Simulation summary

Task: estimate the HSE12s result for a neutral vacant Zn site (next to 3 S and 1 Se) in CdZn3S3Se (No. 28) (32-atom cell) (remark: doubtful: the moment doesn't fit the electron count, so bands are partly filled on this k-mesh).
Answer: calculated widest gap near the Fermi level 2.259 eV, calculated gap between filled and empty levels 0.000 eV, net spin moment of the cell 1.262 μB and largest spin moment on one atom 0.347 μB

Task: estimate the GW (G0W0@r2SCAN) result for a neutral vacant S site in Mg2STe (No. 160) (64-atom cell).
Answer: calculated widest gap near the Fermi level 2.765 eV and calculated gap between filled and empty levels 2.765 eV

Task: estimate the hybrid DFT (HSE06) result for spinel CdIn2Se4 (Fd-3m).
Answer: calculated widest gap near the Fermi level 1.077 eV and calculated gap between filled and empty levels 1.077 eV
Measurements on CdIn2Se4 (phase not stated) find a band gap of 1.55 eV (298 K).

Task: estimate the hybrid DFT (HSE06) result for a Li-on-In substitution in h-yttrium indate (1 in 6).
Answer: calculated widest gap near the Fermi level 1.776 eV, calculated gap between filled and empty levels 1.776 eV, net spin moment of the cell 2 μB and largest spin moment on one atom 0.794 μB
Experimentally, undoped YInO3 (P63cm) has a band gap of 3.8 eV (powder, diffuse reflectance edge).